DFT results

RbKCdO2 in I4mm, -3% biaxial strain in the (001) plane | mBEEF | average electron effective mass: 0.76 mₑ
monoclinic C6H14Cl4CoAs2 in P21/c | r2SCAN+D3(BJ) | density ρ: 2.302 g/cm³ | ⟨dNN⟩: 1.363 angstrom | cell parameter a: 9.247 angstrom | unit cell dimension b: 7.394 angstrom | lattice parameter c: 18.43 angstrom | interaxial angle β in the conventional cell: 91.53 deg
tetragonal Pt6CuSb in I4/mmm | HSEsol | calculated band-gap energy: 0.00 eV
Y3PS2 in C2/c | MACE-MPA-0 (machine-learned potential) | average volume per atom: 21.8 A^3/atom
monoclinic Al2TeS4 in C2/m, +4.5% shear, axes [010] and [100] | r2SCAN+D3(BJ) | calculated minimum vertical band gap: 2.059 eV
rhombohedral LiNbCl6 in R-3 | SevenNet-l3i5 (machine-learned potential) | average volume per atom: 26.0 A^3/atom
orthorhombic TiNAt in Pmmn | r2SCAN+D3(BJ) | average volume per atom: 21.8 A^3/atom
tetragonal LaGa3 in I4/mmm | HSE06 (remark: doubtful: it includes the strain energy of another functional's geometry) | ΔHf: -0.51 eV atom⁻¹
rhombohedral MnZrO3 in R3c, under biaxial strain of +0.75% in the (0001) plane | HSE06 | calculated band-gap energy: 4.52 eV
O in P42/mnm, at 8 GPa | r2SCAN+D3(BJ) | energy at which optical absorption first reaches 10 per micrometre: 5.835 eV | reflectivity at 589 nm: 5.122 % | refractive index at 589 nm: 1.585 | imaginary part of the refractive index at 589 nm: 0.000 | refractive index at 193 nm: 1.849 | imaginary part of the refractive index at 193 nm: 0.597 [lab value: O2 (solid) at ambient pressure: refractive index = 1.25 (4 K)]
tetragonal NbAu in P4/mmm, under biaxial strain of +2% in the (001) plane | rSCAN | electronic DOS in a window of about ±0.2 eV centered on the Fermi energy: 0.698 states/eV per atom | average Fermi velocity: 5.754 10⁵ m/s
tetragonal Cs2TiCl2Br4 in I4/mmm | PBEsol | average volume per atom: 32.1 A^3/atom
orthorhombic Mn6Cu2In in Immm | r2SCAN (remark: not the ground state; doubtful) | density ρ: 8.930 g/cm³ | ⟨dNN⟩: 2.338 angstrom | cell parameter a: 3.459 angstrom | unit cell dimension b: 7.722 angstrom | lattice parameter c: 7.957 angstrom | mean bond length between the Mn site and its 12 nearest neighbours: 2.558 angstrom
AlH3 in R-3c, at 15 GPa | PBEsol | softest optical mode frequency at q = 0 (negative if unstable): 291.1 cm⁻¹ | ε∞ (isotropic average): 6.003 | orientationally averaged refractive index in the long-wavelength limit: 2.450 | optical anisotropy Δn (ne − no): -0.043
B19 TiPt, +1.5% strain applied along the [010] axis | SG4 | average volume per atom: 15.2 A^3/atom [lab value: unstrained TiPt (Pm-3m): volume = 16.26 Å³/atom (diffraction)]
monoclinic MnAu3Cd in P21/m | HSE06 | electronic DOS in a window of about ±0.2 eV centered on the Fermi energy: 0.269 states/eV per atom | spin polarisation near the Fermi level: -9.89 % | largest local spin magnetic moment μ_spin: 4.560 μ_B
rhombohedral Si7Ge2Sn5 in R3m | SOGGA11 | ΔHf: 0.12 eV atom⁻¹
triclinic Hg4SSeTe2 in P1 | PET-OMat-S+D3(BJ) (machine-learned potential) | ω_max(Γ) of the simulation cell: 238.2 cm⁻¹ | energy per atom referenced to the I-42m atomic arrangement: -2.707 meV atom⁻¹
rhombohedral Mo6Ni7 in R-3m, +3% strain applied along the [1-100] axis | PET-OMAD-S (machine-learned potential) | strain-induced change in total energy: 8.626 meV atom⁻¹ | σ (uniaxial, tension positive): 7.376 GPa
triclinic SrPtSbAs in P-1 | PBEsol | ΔHf: -0.79 eV atom⁻¹
cubic Bi3AlO in Pm-3m | r2SCAN | electronic DOS in a window of about ±0.2 eV centered on the Fermi energy: 0.612 states/eV per atom
monoclinic YIrAgAl5 in C2/m, -2% strain applied along the [010] axis | r2SCAN | cell parameter a: 8.536 angstrom | unit cell dimension b: 9.491 angstrom | lattice parameter c: 8.078 angstrom | density ρ: 6.036 g/cm³ | ⟨dNN⟩: 2.557 angstrom | smallest first-neighbour distance of silver: 2.507 angstrom
monoclinic Co2NiCu2 in C2/m, +1% strain applied along the [010] axis | PBEsol | maximum distance from Co to its first-shell neighbors: 2.534 angstrom | strain averaged over the two transverse directions: -0.306 %
monoclinic Nb8Co4SnSb3 in Cm | PET-OMat-S (machine-learned potential) | ΔHf: -0.10 eV atom⁻¹
C22H18B2 in P21/c, at 8 GPa | HSE06+D3 | average volume per atom: 7.1 A^3/atom [lab value: C22H18B2 (P21/c) at ambient pressure: volume = 9.31 Å³/atom (108 K, diffraction)]
cubic Fe6PtPd in Fm-3m | MACE-MPA-0 (machine-learned potential) | average volume per atom: 13.0 A^3/atom
orthorhombic Ba2PdS in Imma | PBEsol | ΔHf: -1.20 eV atom⁻¹
orthorhombic Li2CdSiSe4 in Pmn21 | LDA (remark: doubtful) | mh* (harmonic average over directions): 1.266 mₑ
monoclinic PdAu2 in C2/m, -1.2% strain applied along the [010] axis | r2SCAN | maximum distance from Pd to its first-shell neighbors: 2.915 angstrom | strain averaged over the two transverse directions: 0.529 %
CoPd2NiSi4 in Pm | LAK (remark: doubtful: it includes the strain energy of another functional's geometry) | ΔHf: -0.25 eV atom⁻¹
tetragonal Fe6CoSi in P4/mmm | PBEsol | average volume per atom: 10.8 A^3/atom
rhombohedral LiIrSi2O6 in R3 | MACE-MPA-0 (machine-learned potential) (remark: without LO-TO splitting) | highest optical phonon frequency at Γ: 788 cm⁻¹